Calculated properties

With SOGGA, we obtain for a neutral Ti vacancy (site 2 of 2) in Zr2Ti3C5 (R-3m) (40-atom cell) an electronic density of states near the Fermi level (within about 0.4 eV) of 0.269 states/eV per atom.

With TM, we obtain for Pt$_2$PdTe$_6$ (P-31m, no. 162) an electronic density of states near the Fermi level (within about 0.2 eV) of 0.369 states/eV per atom.

With r2SCAN+rVV10, we obtain for CaIrO3-type MgGeO$_3$ a computed widest gap in the density of states around E$_F$ of 3.639 eV and a computed occupied-unoccupied gap of 3.639 eV. In the lab, MgGeO3 (Pbca) shows an optical gap of 5.68 eV (polycrystal, 295 K, diffuse reflectance).

With GGA-PBEsol, we obtain for the (100) face of ScTe$_4$ (P4/mcc, no. 124) (12.6 Å thick film) a surface energy σ of 0.26 J m⁻².

With DFT-LDA, we obtain for In$_2$Ga$_2$PSb$_3$ (Amm2, no. 38) (remark: doubtful: it includes the strain energy of another functional's geometry) a formation energy from the elements of -0.10 eV/atom.

With HSE06 hybrid DFT, we obtain for the point defect $\mathrm{Ag_{Cu}}$ (site 2 of 4) in Y$_3$Cu$_8$Ga (Cm, no. 8) (substitution level 1/24) an electronic density of states near the Fermi level (within about 0.4 eV) of 0.424 states/eV per atom.

With r2SCAN-L, we obtain for Ta substituting for Zr in ZrPdSi (Pnma) (1 in 8) a substitution energy E$_{sub}$ of 1.31 eV.

With PET-OMAD-S (machine-learned potential), we obtain for GaAl$_3$N$_2$P$_2$ (P3m1, no. 156) a formation energy from the elements of -0.54 eV/atom.

With vdW-DF2, we obtain for a neutral In interstitial in Mg12PtIn3 (P4/mmm) (32-atom cell, from the pure elements) (remark: doubtful: it includes the strain energy of another functional's geometry) an E$_f$ of 2.75 eV.

Calculations on MgIn2Te4 (Ama2) with HSE06 hybrid DFT yield a D$_{calc}$ of 5.020 g/cm³, an avg. NN distance r$_{NN}$ of 2.784 angstrom, an a of 8.969 angstrom, a lattice constant b of 8.955 angstrom, a lattice constant c of 12.59 angstrom and a mean nearest-neighbour (NN) distance of indium for a coordination number of 4 of 2.820 angstrom. Measurements on MgIn2Te4 (β-Cu2HgI4 type, I-42m) find a density of 5.39 g/cm³.

With r2SCAN+SOC, we obtain for the neutral point defect $\mathrm{Va_{Ta}}$ (site 1 of 2) in Ta$_3$V$_2$N$_5$ (P-6m2, no. 187) (40-atom simulation cell, with respect to the elemental phases) an E$_f$ of 3.73 eV.

Calculations on YTaN$_2$O (Pmc2$_1$, no. 26) with HSE12+SOC yield a bulk modulus of 187 GPa.